compound & symmetry & system & method & remark & calculated lowest direct bandgap [eV] & expt. \\
\hline
Bi2Al4O9 & Pbam & +2% biaxial strain in the (001) plane & PBE+D3(BJ) & - & 2.817 & - \\
NaLaHfSnO₆ & I-4 & under uniaxial strain of -0.8% in the [110] direction & PBEsol & - & 4.041 & - \\
BaSnO₃ & Imma & - & PBE+rVV10L & - & 0.807 & BaSnO3 (cubic perovskite, Pm-3m): smallest direct gap 3.1 eV (single crystal, optical transmission) \\
ZnTe & - & under biaxial strain of -1% in the (001) plane & LDA & - & 0.854 & unstrained ZnTe (F-43m): band gap 2.26 eV (298 K) \\
Bi₂Te₃ & - & two-dimensional crystal & PBE0@PBE & - & 2.427 & - \\
InGaO3 & R3c & +1% biaxial strain in the (10-10) plane & PBEsol & - & 1.637 & unstrained InGaO3 (β-Ga2O3 type, C2/m): band gap 3.3 eV (approximate) \\
HfSnO₄ & Cmmm & +1.6% (100) biaxial strain, out-of-plane dimension fixed & PBE0@PBE & - & 4.391 & - \\
MgTe & P6₃mc & - & HSE06@PBE & - & 3.110 & MgTe (F-43m): band gap 3.5 eV (quoted in the Experimental column of Table 1) \\
ordered GaSe₀.₂₅S₀.₇₅ & P3m1 & +1.6% (0001) biaxial strain, out-of-plane dimension fixed & PBE+D3 & - & 1.015 & - \\
4H-SiC & - & under biaxial strain of -3.6% in the (0001) plane & GW (G0W0@PBE) & - & 4.151 & unstrained SiC (3C, F-43m): smallest direct gap 6.0 eV (298 K) \\
Sr₃O₂S & P-3m1 & - & HSE06@PBE & - & 3.928 & - \\
SnGe₂O₆ & C2 & - & HSE06@PBE & - & 4.463 & - \\
CsLaS2 & R-3m & +2% biaxial strain in the (0001) plane & HSE06@PBE & - & 3.532 & - \\
CuAgB₂H₈ & P3m1 & using the NaAgB₂H₈ cell parameters & PBEsol & - & 2.166 & - \\
KYS₂ & R-3m & under biaxial strain of +3% in the (0001) plane & GW (G0W0@PBE) & - & 4.593 & - \\
C & Fd-3m & -3% uniaxial strain along [001], other dimensions held & HSE06@PBE & - & 6.435 & unstrained C (diamond, Fd-3m): smallest direct gap 7.3 eV (298 K) \\
Rb2TeCl3I3 & R3m & - & PBE0@PBE & - & 3.474 & - \\
ScGaGeSiO7 & P1 & -2% biaxial strain in the (001) plane & r²SCAN+D3(BJ)-ATM & - & 4.754 & - \\
B20 RuGe & P213 & - & HSE06@PBE & - & 0.502 & band gap 0.15 eV (B20 cubic, ceramic, electrical resistivity) \\
ordered Ba₀.₅Ca₀.₅Hf₀.₅Ti₀.₅O₃ & I-4 & under biaxial strain of -4.5% in the (001) plane & HSE06 & - & 4.834 & - \\
Sc₂PtPdBi₂ & R3m & - & HSE06 & - & 0.197 & - \\
ordered AlSe₀.₅S₀.₅ & P-6m2 & - & PBE+D4 & - & 2.345 & - \\
ordered W₀.₇₅Mo₀.₂₅O₃ & P4/mmm & under biaxial strain of +1% in the (001) plane & PBE & doubtful: the gap is so narrow that the bands may be crossed or inverted & 0.120 & - \\
SiO2 & Fd-3m & +1.2% uniaxial strain along [111] & mBJ & - & 8.747 & unstrained SiO2 (P42/mnm): optical gap 8.75 eV (single crystal, 290 K, optical absorption threshold) \\